Calculated properties

We ran PET-OMAD-S (machine-learned potential) on Ti2NbMoSi4 (Pmm2) and found that its volume is 14.7 Å3/atom. We ran DFT (r2SCAN) on CoPdSi₂ (cobalt palladium silicide) (P2₁, #4) and found that its volume is 12.2 Å3/atom. We ran optB88-vdW on AlSc4N5 (I4/m) and found that its volume is 11.0 Å3/atom. When Ga₂PAs (Pm, #6) (+2.4% equibiaxial strain in (010)) is calculated with DFT-PBE, the volume is 23.4 Å3/atom. When Ga₃As₂Sb (C222₁, #20) is calculated with PET-OMat-S (machine-learned potential), the volume is 25.8 Å3/atom. We ran DFT-PBEsol on CaCuOSe (Pmmm, #47) and found that its volume is 18.2 Å3/atom. When Sc₃InN₄ (scandium indium nitride) (Cmmm, #65) is calculated with SevenNet-l3i5 (machine-learned potential), the volume is 12.0 Å3/atom. When Ag₂YPS₄ (C2/m, #12) is calculated with DFT-PBEsol, the volume is 18.4 Å3/atom. We ran DFT-PBEsol on LiTaO3 (R-3c) and found that its volume is 10.5 Å3/atom. Measurements on LiTaO3 (R3c) find a volume of 10.57 Å³/atom (293 K, diffraction). When BiSbTe₃ (C2, #5) is calculated with DFT (LDA), the volume is 31.4 Å3/atom. When Ga₃SbPAs (P3m1, #156) is calculated with DFT-PBE, the volume is 24.8 Å3/atom. We ran DFT (LDA) on PbZrO3 (Amm2) (-1.6% biaxial strain in the (010) plane) and found that its volume is 13.8 Å3/atom. Experiment gives unstrained PbZrO3 (Amm2) a volume of 14.36 Å³/atom (diffraction). We ran DFT-PBEsol on lead fluosilicate (R3̄, #148) (+1% equibiaxial strain in (101̄0)) (remark: doubtful: the cell may not be fully relaxed) and found that its volume is 13.5 Å3/atom. When chromic oxide (R3̄c, #167) (+1% equibiaxial strain in (0001)) is calculated with rigid-ion Morse (force field), the volume is 9.9 Å3/atom. In the lab, unstrained Cr2O3 (R-3c) shows a volume of 9.62 Å³/atom (diffraction). When Ti₅RuAlC₃ (titanium ruthenium aluminum carbide) (R3m, #160) (+3% uniaxial deformation along [0001]) is calculated with MACE-MPA-0 (machine-learned potential), the volume is 12.9 Å3/atom. When PdNiSi2 (Pmn21) (+2% biaxial strain in the (010) plane) is calculated with DFT-PBE, the volume is 14.1 Å3/atom.